| compound | symmetry | system | method | result | experimental value |
|---|---|---|---|---|---|
| Na2MoO4 | I41/amd | - | HSE06@PBE | computed widest gap near the Fermi level 6.300 eV; computed gap between filled and empty levels 6.300 eV | Na2MoO4 (Fd-3m): optical gap 4.57 eV (absorption edge from [F(R)hv]^2 plot, UV-Vis diffuse reflectance) |
| H2CoO2 | C2/m, No. 12 | substitutional Fe impurity at the Co site (Fe_{Co}), 1 out of 10 | HSE06 | computed widest gap near the Fermi level 2.646 eV; computed gap between filled and empty levels 2.646 eV; net spin moment of the cell 1 μB; largest spin moment on one atom 3.511 μB | - |
| Hf3N4 | I-43d, No. 220 | neutral Hf vacancy defect (Vac_{Hf}), 28-site supercell | LDA | computed widest gap near the Fermi level 2.070 eV; computed gap between filled and empty levels 0.000 eV | undoped Hf3N4 (cubic Th3P4 type, I-43d): band gap 1.8 eV (nearly direct; spectroscopy combined with theory, soft X-ray spectroscopy) |
| orthorhombic SiSe2 | Ibam, No. 72 | neutral Se vacancy defect (Vac_{Se}), 36-site supercell | r²SCAN+rVV10 | computed widest gap near the Fermi level 2.001 eV; computed gap between filled and empty levels 2.001 eV | undoped SiSe2 (phase not stated): band gap 2.4 eV |
| ZnWO4 | P2/c, No. 13 | neutral O vacancy defect (Vac_{O}) (3-fold site), 24-site supercell | HSE06@PBE | computed widest gap near the Fermi level 2.384 eV; computed gap between filled and empty levels 2.384 eV | - |
| zinc-blende SiC | - | - | BLYP+D3(BJ) | computed widest gap near the Fermi level 1.709 eV; computed gap between filled and empty levels 1.709 eV | band gap 2.2 eV (3C, 298 K) |
| Si6C5Ge | P31m, No. 157 | substitutional Pb impurity at the Si site (Pb_{Si}) (site 3 of 3), 1 out of 18 | HSE06@PBE | computed widest gap near the Fermi level 1.945 eV; computed gap between filled and empty levels 1.945 eV | - |
| Ga2S2Te | I4_1md, No. 109 | substitutional As impurity at the Te site (As_{Te}), doped with 12.5% arsenic | PBE | computed widest gap near the Fermi level 1.277 eV; computed gap between filled and empty levels 0.652 eV | - |
| GaAl2N3 | Cmc21 | neutral Ga-on-Al antisite (site 2 of 2), 48-atom cell | HSE06@PBE | computed widest gap near the Fermi level 4.651 eV; computed gap between filled and empty levels 4.651 eV | GaAl2N3 (alloy, P63mc): band gap 4.87 eV (film, optical transmittance and reflectance) |
| SnSi2C3 | P3m1 | neutral C-on-Si antisite (site 2 of 2), 24-atom cell | PBE0@PBE | computed widest gap near the Fermi level 2.144 eV; computed gap between filled and empty levels 2.144 eV | - |
| Ba2ZrTiO6 | Fm-3m, No. 225 | substitutional Pb impurity at the Ba site (Pb_{Ba}), 1 out of 8 | PBEsol | computed widest gap near the Fermi level 2.389 eV; computed gap between filled and empty levels 2.389 eV | undoped Ba2ZrTiO6 (alloy, Pm-3m): band gap 3.3 eV (diffuse reflectance) |
| Al4PAs3 | R3m, No. 160 | biaxially strained by +3% in the (0001) plane ({111} in cubic notation) | mBJ | computed widest gap near the Fermi level 2.018 eV; computed gap between filled and empty levels 2.018 eV | - |
| CaAg2GeO4 | I-42m, No. 121 | - | PW91 | computed widest gap near the Fermi level 0.505 eV; computed gap between filled and empty levels 0.505 eV | - |
| Hf2ZrTiO8 | I-42m, No. 121 | neutral O vacancy defect (Vac_{O}) (3-fold site), 24-site supercell | HSEsol | computed widest gap near the Fermi level 2.974 eV; computed gap between filled and empty levels 1.471 eV | - |
| α-quartz SiO2 | P3221 | N substituting for O, 1 in 18 | PBE | computed widest gap near the Fermi level 4.278 eV; computed gap between filled and empty levels 0.868 eV | undoped SiO2 (quartz, P3121): band gap 9.0 eV (approximate) |
| WZ AlAs | - | - | HSE06 | computed widest gap near the Fermi level 2.459 eV; computed gap between filled and empty levels 2.459 eV | AlAs (zincblende, F-43m): band gap 2.13 eV (300 K) |